DFT (r2SCAN) predicts that cubic La3Sb5O12 (space group I-43m) has a highest mode slope of 4.2 cm-1/GPa, a highest mode Gruneisen parameter of 0.36, a least Gruneisen parameter of modes from 50 cm-1 of 0.06 and a bulk modulus of 58 GPa.
DFT (r2SCAN) predicts that monoclinic Li2P2S6 (space group C2/m) has a highest mode slope of 5.0 cm-1/GPa, a highest mode Gruneisen parameter of 0.14, a least Gruneisen parameter of modes from 50 cm-1 of 0.0 and a bulk modulus of 18 GPa.
r2SCAN+rVV10 gives CaAuBi (space group F-43m) a highest mode slope of 5.3 cm-1/GPa, a highest mode Gruneisen parameter of 1.79, a least Gruneisen parameter of modes from 50 cm-1 of 1.79 and a bulk modulus of 61 GPa.
DFT (r2SCAN) gives Ca4TiN4 (space group P-1) a highest mode slope of 7.2 cm-1/GPa, a highest mode Gruneisen parameter of 0.95, a least Gruneisen parameter of modes from 50 cm-1 of 0.0 and a bulk modulus of 95 GPa.
DFT (r2SCAN) predicts that tetragonal RhTi has a highest mode slope of 2.8 cm-1/GPa, a highest mode Gruneisen parameter of 2.91, a least Gruneisen parameter of modes from 50 cm-1 of 2.66 and a bulk modulus of 205 GPa.
DFT (r2SCAN) predicts that cubic Ir7Mg4As6 (space group Im-3m) has a highest mode slope of 2.9 cm-1/GPa, a highest mode Gruneisen parameter of 1.78, a least Gruneisen parameter of modes from 50 cm-1 of 1.67 and a bulk modulus of 173 GPa.
r2SCAN+rVV10 predicts that rhombohedral AlCdAsSe (space group R3m) has a highest mode slope of 5.7 cm-1/GPa, a highest mode Gruneisen parameter of 1.06, a least Gruneisen parameter of modes from 50 cm-1 of -2.2 and a bulk modulus of 65 GPa.
In the lab, Mn2CaSb2 (P-3m1) shows a bulk modulus of 42 GPa (single crystal, single-crystal XRD in a diamond anvil cell below 5.4 GPa). r2SCAN+rVV10 predicts that trigonal Mn2CaSb2 (space group P-3m1) has a highest mode slope of 4.3 cm-1/GPa, a highest mode Gruneisen parameter of 0.99, a least Gruneisen parameter of modes from 50 cm-1 of 0.99 and a bulk modulus of 48 GPa.
In experiments on AlLaO3 (R-3c), the bulk modulus is 195.8 GPa (average of Carpenter et al.'s measured elastic constants). DFT (r2SCAN) gives cubic AlLaO3 a highest mode slope of 6.0 cm-1/GPa, a highest mode Gruneisen parameter of 1.91, a least Gruneisen parameter of modes from 50 cm-1 of 1.18 and a bulk modulus of 212 GPa.
DFT (r2SCAN) predicts that monoclinic Sm2SCl4 (space group C2/c) has a highest mode slope of 7.8 cm-1/GPa, a highest mode Gruneisen parameter of 1.34, a least Gruneisen parameter of modes from 50 cm-1 of 0.9 and a bulk modulus of 52 GPa.
DFT (r2SCAN) predicts that rhombohedral RhZnF6 (space group R-3) has a highest mode slope of 2.4 cm-1/GPa, a highest mode Gruneisen parameter of 0.14, a least Gruneisen parameter of modes from 50 cm-1 of -0.2 and a bulk modulus of 35 GPa.
DFT (r2SCAN) predicts that tetragonal Ga2Pd2La (space group P4/nmm) has a highest mode slope of 4.8 cm-1/GPa, a highest mode Gruneisen parameter of 2.47, a least Gruneisen parameter of modes from 50 cm-1 of 1.3 and a bulk modulus of 107 GPa.